Within r2SCAN+rVV10, Ba5Zr2Ti2NbN10 in P4, tetragonal is found to have a volume of 16.9 Å3/atom.

Within r2SCAN+rVV10, As2O2S in P21/c is found to have a volume of 19.0 Å3/atom.

Within r²SCAN, MgHgSi2As4 in I-4 is found to have a volume of 23.7 Å3/atom.

SrIn2AsP in P21/m, monoclinic was studied in r2SCAN+rVV10, where its volume equals 26.7 Å3/atom.

Within r²SCAN, K3AgMo4O12 in Im-3m, cubic is found to have a volume of 11.9 Å3/atom.

MgWSiN4 in R-3, rhombohedral was studied in r²SCAN, where its volume equals 13.0 Å3/atom.

PbCu2O2 in C2/c, monoclinic was studied in r2SCAN+U, where its volume equals 15.1 Å3/atom. In experiments on it, the volume is 15.08 Å³/atom (diffraction).

Within HSEsol, Pb2CdMn2Se3Br4 in C2/m, monoclinic is found to have a volume of 25.8 Å3/atom.

Ta5Ge3 in I4/mcm, tetragonal was studied in r²SCAN, where its volume equals 16.5 Å3/atom.

NaPTeO5 in P-1 was studied in r2SCAN+rVV10, where its volume equals 12.8 Å3/atom.

Within r²SCAN, Mg4ZrN4 in P-1, triclinic is found to have a volume of 12.8 Å3/atom.

Within r2SCAN+rVV10, Ge3Ir2Te3 in R-3 is found to have a volume of 22.6 Å3/atom.

Within r²SCAN, NiAs-type PtSb is found to have a volume of 20.9 Å3/atom. In the lab, it shows a volume of 20.20 Å³/atom (diffraction).

Within r²SCAN, Be3Nb2N4 in P-6m2, hexagonal is found to have a volume of 8.6 Å3/atom.

Within r²SCAN, CuTiMoO6 in C2, monoclinic is found to have a volume of 11.2 Å3/atom.

Within r²SCAN, VGe2 in P6222, hexagonal is found to have a volume of 14.5 Å3/atom.